DFT results

Ni1 Pt1 (space group R-3m, #166), fixed CuNi cell by HISS -> magnetic moment 0.63 μB per atom; vs experimental value: unstrained Ni1 Pt1 (disordered, Fm-3m): saturation moment per atom = 0.25 μB (disordered, vibrating sample magnetometer)
Cd1 Mg6 W3 Zn2 (space group Fmmm, #69) by r2SCAN (remark: without LO-TO splitting) -> highest zone-center phonon 347 cm⁻¹
CaLaSe2 (space group R-3m) by SevenNet-l3i5 (machine-learned potential) (remark: without LO-TO splitting) -> highest zone-center phonon 182 cm⁻¹
KNaGa2Si2 (space group P4mm), on the lattice of KNaAl2Si2 by LAK (remark: doubtful) -> density of states within about 0.2 eV of the Fermi level 0.128 states/eV per atom
YGa3O6 (space group R3) by PBEsol -> formation energy -2.34 eV per atom
BVO4 (space group I41/amd) by PET-OMAD-S (machine-learned potential) -> bulk modulus 271 GPa
niobium monoxide (NbO) (space group Pm-3m, #221), under 5 GPa pressure by BEEF-vdW -> density of states within about 0.2 eV of the Fermi level 0.385 states/eV per atom
Ag1 Na1 Se1 (space group Cmme, #67) by DD-RSH-CAM -> calculated band gap 3.42 eV
SiS2 (space group C2221) by PBEsol -> lowest optical phonon at the zone centre (negative if imaginary) -45.87 cm⁻¹, mean electronic relative permittivity 5.488, long-wavelength refractive index (mean over directions) 2.343
S3 Se1 Sn8 Te4 (space group R-3m, #166) by rev-vdW-DF2 -> volume 29.7 Å³ per atom
Hf1 Li1 N1 O1 (space group P-6m2, #187) by PET-MAD-S 1.6 (machine-learned potential) -> bulk modulus 171 GPa
Al1 C4 Hf2 Ti1 (space group Pmmm, #47) by PBEsol (remark: without LO-TO splitting) -> highest zone-center phonon 716 cm⁻¹
Ca1 Mg1 Se2 (space group P4/mmm, #123) by HSE06 -> calculated smallest direct gap 2.275 eV, hole mass (harmonic mean over directions) 0.355 m_e
Au1 Bi1 Te2 (space group R-3m, #166), fixed InBiTe2 cell by HSE06 (remark: without LO-TO splitting) -> highest zone-center phonon 88 cm⁻¹
Al1 Mo1 V2 (space group Ama2, #40) by PBEsol -> elastic Debye temperature 405.0 K
BeS (space group P-3m1), -2% biaxial strain in the (0001) plane by HSE06+D3 -> strain normal to the (0001) plane 0.380 %
CsYIn2I6 (space group R3) by r2SCAN -> mean electronic relative permittivity 4.118, long-wavelength refractive index (mean over directions) 2.029
Cd1 I4 Ta1 (space group C2/m, #12) by optB88-vdW -> density of states within about 0.2 eV of the Fermi level 0.603 states/eV per atom
hafnium oxide (HfO2) (space group Pnma, #62) by HISS+SOC -> calculated smallest direct gap 7.457 eV; vs experimental value: HfO2 (monoclinic, P21/c): smallest direct gap = 5.61 eV (powder, 300 K, diffuse reflectance)
Ga1 Pt2 Sb1 Zr2 (space group I-42d, #122), +2.4% strain along [110], no Poisson relaxation by DD-PBE0 -> calculated smallest direct gap 1.180 eV
CsRbLi2S2 (space group P4mm) by SG4 (remark: without LO-TO splitting) -> highest zone-center phonon 391 cm⁻¹
Ag2 Ge1 Si1 Te4 (space group Fmm2, #42) by HSE06 -> calculated band gap 0.58 eV
Zr2ZnC (space group R-3m) by HSE06 -> calculated band gap 0.00 eV
Pd1 Pt1 Zr2 (space group Amm2, #38) by HISS -> calculated band gap 0.00 eV
Ag2 Au1 Pt1 (space group R3m, #160) by r2SCAN -> formation energy -0.03 eV per atom
At1 O2 Sb1 (space group Cmcm, #63) by LDA -> density of states within about 0.2 eV of the Fermi level 0.515 states/eV per atom
Ge3 Si1 Y4 (space group Cm, #8) by PBEsol -> formation energy -0.96 eV per atom
Br4 I2 K2 Te1 (space group I4/m, #87) by PET-MAD-S 1.6 (machine-learned potential) -> shear modulus (Hill average) 5.31 GPa, Young's modulus (Hill average) 13.87 GPa, elastic constant C11 17.93 GPa, elastic constant C12 5.71 GPa, elastic constant C13 9.47 GPa, elastic constant C33 24.68 GPa
Au2 Ge1 Sb1 (space group R3m, #160) by HSE06 -> density of states within about 0.2 eV of the Fermi level 0.402 states/eV per atom, mean Fermi velocity 9.763 10⁵ m/s
Ba5 O15 V4 (space group P-3m1, #164) by PBEsol -> bulk modulus 112 GPa
Ga4 N5 Sc1 (space group I4/m, #87) by HSE06 -> calculated smallest direct gap 3.240 eV
Pd1 Pt1 Se4 (space group C2/m, #12) by rVV10 (remark: without LO-TO splitting) -> highest zone-center phonon 211 cm⁻¹